First-principles data

BaNi2V2O8 (space group R-3) | DFT (PBEsol) | average volume per atom: 12.2 Å³/atom; vs experiment: volume = 12.58 Å³/atom (diffraction)
HgMnAl4Se8 (space group F-43m) | DFT (PBE) (remark: not the ground state) | electron effective mass m*: 0.06 m_e
oldhamite (CaS) | optB88-vdW | electron effective mass m*: 0.43 m_e
ZnI2 (space group P42/nmc) | rVV10 | bulk modulus B: 19 GPa
Pb2HfSnO6 (space group I4/m) | DFT (PBE) | electron effective mass m*: 0.32 m_e
MoSiC2 (space group P63mc), -1% biaxial strain in the (10-10) plane | DFT (PBEsol) | density of states N(E) averaged over approximately EF ± 0.2 eV: 0.346 states/eV per atom | strain energy per atom: 3.171 meV/atom | average of the two in-plane principal stresses (tension taken as positive): -4.314 GPa
CdSe, free-standing 2D crystal | rev-vdW-DF2 | theoretical bandgap: 0.33 eV
ordered Hf0.75Zr0.25O2 (space group P-4m2), at a pressure of 12 GPa | PBE0 | theoretical direct band gap: 6.845 eV
B1 MgO | DFT (PBE) | directionally averaged hole effective mass (harmonic mean): 0.853 m_e
ordered Hf0.5Ti0.5AsBr, free-standing 2D crystal | HSE06 hybrid DFT | theoretical direct band gap: 2.121 eV
Sr2HfSnO6 (space group I4/m) | DFT (PBEsol) | formation energy: -2.88 eV/atom
Au2Bi2PNCl2 (space group R3m), at a pressure of 3 GPa | rVV10 | density of states N(E) averaged over approximately EF ± 0.2 eV: 0.305 states/eV per atom
ordered CsPbCl0.5Br2.5 (space group Fmm2), -0.8% equibiaxial strain in (010) | SevenNet-l3i5 (machine-learned potential) | strain energy per atom: 0.536 meV/atom | average of the two in-plane principal stresses (tension taken as positive): -0.264 GPa
ordered Hf0.5Zr0.5SiO4 (space group P2) | DFT (PBE) (remark: doubtful) | directionally averaged hole effective mass (harmonic mean): 2.033 m_e
AlSc4N5 (space group R-3m), -1% biaxial strain in the (0001) plane | r2SCAN meta-GGA | average volume per atom: 10.6 Å³/atom
NbW2MoSe8 (space group Pmm2), +0.75% equibiaxial strain in (010) | r2SCAN+D3(BJ) | unit-cell parameter a: 3.367 Å | b: 12.88 Å | lattice parameter c: 5.831 Å | density ρ: 7.802 g/cm³ | average nearest-neighbor distance: 2.540 Å | min. W–1NN distance: 2.527 Å
body-centered cubic W | r2SCAN meta-GGA | average volume per atom: 15.7 Å³/atom; vs experiment: volume = 15.85 Å³/atom (298 K, diffraction)
S (space group P3121) | GW (G₀W₀@PBE) | theoretical direct band gap: 4.373 eV
AgIn (space group R-3m), +3% equibiaxial strain in (0001) | DFT (PBEsol) | average volume per atom: 20.7 Å³/atom
TiSn3Se8 (space group Cmmm), at a pressure of 1 GPa | r2SCAN meta-GGA | theoretical bandgap: 0.00 eV
cubic perovskite BaRuO3 (space group Pm-3m), +2.25% shear strain between [110] and [001] | DFT (PBE) (remark: doubtful) | strain energy per atom: 1.843 meV/atom | shear stress σs: 1.940 GPa
Co2Ge (space group Pnma), -2.25% uniaxial strain along [100], other dimensions held | PET-OMat-S (machine-learned potential) | strain energy per atom: 5.470 meV/atom | uniaxial stress σ (positive in tension): -7.027 GPa
rutile GeO2 (space group P42/mnm), +1.2% biaxial strain in the (001) plane | GW (G₀W₀@PBE) | theoretical bandgap: 3.48 eV; vs experiment: unstrained GeO2 (rutile, P42/mnm): band gap = 4.68 eV
Ta3SnTe6 (space group P63/mcm) | MACE-MPA-0 (machine-learned potential) | bulk modulus B: 34 GPa